Simulation summary

In₂GaAl₃S₉ (indium gallium aluminum sulfide), nanosheet, at the lattice parameters of In₂GaSb₃S₉ by HSEsol -> calculated smallest direct gap 2.927 eV
HoMn9In2 (P63/mmc) by DFT (PBE) (remark: 4f levels left out) -> calculated gap between filled and empty bands at the mesh's k-points, which can be wider than the band gap (0 if under 0.1 eV) 0.00 eV
ordered Ge₂.₅Si₀.₅N₄ (F4̄3m), ε_biax = -3% in the (001) plane by HSE06@PBE -> calculated smallest direct gap 2.847 eV
Fe-Co compound FeCo₃ (P4/mmm), ε_biax = -1% in the (100) plane by DFT (PBE) -> density of states within about 0.2 eV of the Fermi level 1.058 states/eV per atom, mean Fermi velocity 3.117 10⁵ m/s, spin polarisation near the Fermi level -66.19 %, largest spin moment on one atom 2.569 μB, energy relative to the unstrained cell 3.028 meV/atom, mean in-plane stress, positive in tension -3.901 GPa
ordered Cd₀.₅Zn₀.₅Te (R3m), under +1.2% shear between [11̄00] and [0001] by DFT (PBEsol) -> energy relative to the unstrained cell 0.220 meV/atom, shear stress 0.188 GPa
LiInPI (R3m) by r2SCAN meta-GGA (remark: doubtful) -> hole mass (harmonic mean over directions) 0.400 m_e
K₂SbNbO₆ (Fm3̄m) by DFT (PBEsol) (remark: doubtful) -> hole mass (harmonic mean over directions) 1.333 m_e
MoReS₄ (molybdenum rhenium sulfide), nanosheet, both in-plane lattice constants changed by +2% by PET-OMAD-S (machine-learned potential) -> lowest optical phonon at the zone centre (negative if imaginary) 100.3 cm⁻¹
BiSbSe₂Te, nanosheet, both in-plane lattice constants changed by +1.5% by HSE06@PBE -> ionization energy 5.91 eV
W₃TaSi₈ (tungsten tantalum silicide) (P2/m) by r2SCAN meta-GGA -> density 9.683 g/cm³, mean distance to the nearest neighbour 2.618 Å, lattice constant a 4.555 Å, lattice constant b 4.561 Å, lattice constant c 7.901 Å, β of the conventional cell 90.13 °
W-Ru compound WRu (P4/mmm) by PET-MAD-S 1.6 (machine-learned potential) (remark: without LO-TO splitting) -> highest zone-center phonon 179 cm⁻¹
In₂AlGaAs₄ (indium aluminum gallium arsenide) (P3m1), at 3 gigapascals by DFT (PBEsol) -> lattice constant a 4.085 Å, lattice constant c 13.49 Å, density 5.335 g/cm³, mean distance to the nearest neighbour 2.471 Å, shortest distance from As to its first shell of neighbours 2.426 Å, longest distance from As to its first shell of neighbours 2.594 Å
Pd-Ni compound PdNi₃ (R3̄m), AFM stacking of FM (112̄0) layers by DFT (PBE) -> magnetic moment 0.00 μB per atom; vs experimental value: Ni0.75Pd0.25 (alloy, Fm-3m): saturation moment per atom = 0.59 μB
CdIn₂GeO₆ (P6̄m2), at 5 gigapascals by r2SCAN meta-GGA -> change in volume -3.574 %
Gd₂Fe₅Si₈ (gadolinium iron silicide) (P3̄m1) by PBE+U -> lattice constant a 3.877 Å, lattice constant c 16.45 Å
MoNbSe₄ (molybdenum niobium selenide) (P6̄m2), at 4 gigapascals by GFN1-xTB (tight binding) -> density of states within about 0.2 eV of the Fermi level 0.778 states/eV per atom